First-principles data

We ran GGA-PBEsol on Mg2ZnBe3As3H3 (space group R3) and found that its density is 4.006 g/cm³, its mean distance to the nearest neighbour is 1.824 Å, its lattice constant a is 6.342 Å, its lattice constant c is 13.16 Å, its mean distance from Mg to its 3 nearest neighbours is 2.127 Å and its mean distance from Zn to its 3 nearest neighbours is 2.247 Å. We ran r²SCAN on CaAgAl4 (space group F-43m) and found that its density is 3.611 g/cm³, its mean distance to the nearest neighbour is 2.899 Å, its lattice constant a is 7.779 Å and its mean distance from the Ag site to its 16 nearest neighbours is 3.262 Å. We ran r²SCAN on Ba3SrAsSbBr2 (space group Pm) and found that its density is 4.494 g/cm³, its mean distance to the nearest neighbour is 3.288 Å, its lattice constant a is 8.234 Å, its lattice constant b is 4.851 Å, its lattice constant c is 8.398 Å and its β of the conventional cell is 109.4 °. We ran r²SCAN on ordered RbSbS0.5Te0.5Se (space group P1) and found that its density is 4.001 g/cm³, its mean distance to the nearest neighbour is 2.768 Å, its lattice constant a is 6.730 Å, its lattice constant b is 7.208 Å, its lattice constant c is 7.290 Å and its mean distance from Se to its 2 nearest neighbours is 2.729 Å. We ran r²SCAN on InPbO3 (space group P-31m) and found that its density is 6.647 g/cm³, its mean distance to the nearest neighbour is 2.109 Å, its lattice constant a is 5.580 Å, its lattice constant c is 6.856 Å and its mean distance from the In site to its 6 nearest neighbours is 2.161 Å. We ran r²SCAN on the zirconium scandium antimonide Zr3ScSb2 (space group P-4m2) and found that its density is 6.909 g/cm³, its mean distance to the nearest neighbour is 2.931 Å, its mean distance from Sc to its 5 nearest neighbours is 2.907 Å and its mean distance from Zr to its 5 nearest neighbours is 2.960 Å. We ran HSE on Sr3In2O6 (space group I4/mmm) and found that its density is 5.635 g/cm³, its mean distance to the nearest neighbour is 2.182 Å, its lattice constant a is 4.118 Å, its lattice constant c is 20.45 Å and its mean distance from the In site to its 5 nearest neighbours is 2.092 Å. We ran GGA-PBEsol on intermetallic BaMgAg2Al (space group Imm2) and found that its density is 5.552 g/cm³, its mean distance to the nearest neighbour is 2.812 Å, its lattice constant a is 4.189 Å, its lattice constant b is 4.780 Å, its lattice constant c is 12.08 Å and its mean distance from the Al site to its 5 nearest neighbours is 2.722 Å. We ran r²SCAN on the cadmium magnesium telluride Cd2MgTe3 (space group Imm2) and found that its density is 5.033 g/cm³, its mean distance to the nearest neighbour is 2.811 Å, its lattice constant a is 4.622 Å, its lattice constant b is 13.84 Å, its lattice constant c is 6.518 Å and its mean distance from the Mg site to its 4 nearest neighbours is 2.797 Å. When the nickel aluminum germanide NiAlGe (space group F-43m) (+2.4% uniaxial strain along [110]) is calculated with r²SCAN, the density is 5.953 g/cm³, the mean distance to the nearest neighbour is 2.417 Å, the shortest distance from Ni to its first shell of neighbours is 2.417 Å, the longest distance from Ni to its first shell of neighbours is 2.443 Å and the mean transverse strain is -0.636 %. We ran r²SCAN on the strontium copper oxide SrCu2O2 (space group I41/amd) (remark: doubtful: two programs disagree under PBEsol) and found that its density is 5.592 g/cm³ and its lattice constant c is 9.843 Å. In experiments on SrCu2O2 (I41/amd), the density is 5.54 g/cm³ (single crystal, X-ray density, X-ray diffraction) and a = 5.469, c = 9.826 Å (powder). We ran r²SCAN on AgIn2PS2 (space group I-4m2) and found that its density is 4.788 g/cm³, its mean distance to the nearest neighbour is 2.520 Å, its lattice constant a is 4.102 Å, its lattice constant c is 17.83 Å and its mean distance from the P site to its 4 nearest neighbours is 2.535 Å. When intermetallic Zr8MgAl (space group P4/m) is calculated with r²SCAN, the density is 5.813 g/cm³, the mean distance to the nearest neighbour is 3.078 Å, the lattice constant a is 7.239 Å, the lattice constant c is 4.258 Å and the mean distance from the Mg site to its 12 nearest neighbours is 3.240 Å. We ran r²SCAN on NbVRh2Pt2Zn2 (space group C222) and found that its density is 12.55 g/cm³, its mean distance to the nearest neighbour is 2.692 Å, its lattice constant a is 5.596 Å, its lattice constant b is 7.347 Å, its lattice constant c is 5.602 Å and its mean distance from Nb to its 12 nearest neighbours is 2.743 Å. When the thallium indium sulfide TlInS (space group Cmcm) is calculated with r²SCAN, the density is 6.824 g/cm³, the mean distance to the nearest neighbour is 2.768 Å, the lattice constant a is 3.963 Å, the lattice constant b is 13.91 Å, the lattice constant c is 6.203 Å and the mean distance from the Tl site to its 4 nearest neighbours is 3.123 Å. When In3PAsSb (space group P3m1) is calculated with r²SCAN, the density is 5.328 g/cm³, the mean distance to the nearest neighbour is 2.636 Å, the lattice constant a is 4.376 Å, the lattice constant c is 10.75 Å and the mean distance from the In site to its 4 nearest neighbours is 2.685 Å.